Calculated properties

When ZnTa (P4/nmm) is calculated with PBEsol, the average volume per atom is 16 A^3/atom.
We ran rev-vdW-DF2 on Bi₄SeS₂ (C2/m) and found that its average volume per atom is 29 A^3/atom.
When B19 TiPd (Pmma) is calculated with PET-OMAD-S (machine-learned potential), the average volume per atom is 15 A^3/atom. As measured, TiPd (Pm-3m) has a volume of 16.08 Å³/atom (diffraction).
We ran PET-MAD-S 1.6 (machine-learned potential) on Zn₄AuAgY₆ (I4/mmm) and found that its average volume per atom is 23 A^3/atom.
When YLa₃N₄ (Pm3̄m) is calculated with r2SCAN, the average volume per atom is 18 A^3/atom.
When AlAgAu₄Mg₂ (R3̄m) is calculated with PET-MAD-S 1.6 (machine-learned potential), the average volume per atom is 17 A^3/atom.
When Au3Ag7 (C2/m) is calculated with r2SCAN, the average volume per atom is 17 A^3/atom.
When CaSr₆Ba₂ (C2/m) is calculated with PBEsol, the average volume per atom is 52 A^3/atom.
When InPd₂SbBi (C2/m) is calculated with HSE06, the average volume per atom is 23 A^3/atom.
We ran PBEsol on Al₂ZnLa₄ (R3̄m) and found that its average volume per atom is 29 A^3/atom.
When W3Ag2 (C2/m) is calculated with PBEsol, the average volume per atom is 16 A^3/atom.
We ran PET-OMAD-S+D3(BJ) (machine-learned potential) on ordered In₀.₅Ga₀.₅S₀.₅Se₀.₅ (P3m1) and found that its average volume per atom is 23 A^3/atom.